DFT results

With PBE, we obtain for monoclinic Zr2CN(010) in C2/m, no. 12 (8.2 Å film) a work function of 3.0 eV.
Calculations on tetragonal TiHf2C3(001) in I4/mmm, no. 139 (13.5 Å film) with r2SCAN+rVV10 (remark: doubtful) yield a work function of 4.1 eV.
With PBE, we obtain for monoclinic IrTiSi2(010) in P21/m, no. 11 (8.0 Å film) a work function of 4.6 eV.
Calculations on hexagonal TiC(10-10) in P63/mmc, no. 194 (6.2 Å film) with vdW-DF-cx yield a work function of 3.5 eV. In experiments on TiC (Fm-3m), the work function is 3.4 eV.
Calculations on a (111) film of Mo (about 13 Å thick) with PBEsol yield a work function of 3.6 eV.
With PBEsol, we obtain for the (0001) surface of hcp Pd in P63/mmc (6.8 Å film) a work function of 5.5 eV. When Pd (fcc (A1), Fm-3m) is measured, the work function is 4.99 eV.
With LDA, we obtain for the (110) surface of ScGaAl2P4 in P4/mmm (5.2 Å film) a work function of 5.0 eV.
With LDA, we obtain for an atomically thin sheet of monoclinic WTa2S6 in Cm, no. 8 (2 layers) a work function of 6.2 eV.
With PBE, we obtain for a (001)-oriented slab of ordered Hf0.5Zr0.5O2 (about 7 Å thick ({100} on the underlying tetragonal axes), with S for the outermost O) a work function of 4.3 eV.
With r2SCAN, we obtain for trigonal Te(0001) (8.0 Å film) a work function of 4.8 eV. Experimentally, Te (P3121) has a work function of 4.7 eV (polycrystal, preferred literature value).
With LDA, we obtain for rhombohedral AlNi(11-20) in R-3m, no. 166 (6.8 Å film) a work function of 4.4 eV. Measurements on AlNi (Pm-3m) find a work function of 4.8 eV (single crystal, (110) face).
Calculations on D022 Al3Ti(100) (9.6 Å film) with PBE yield a work function of 4.3 eV.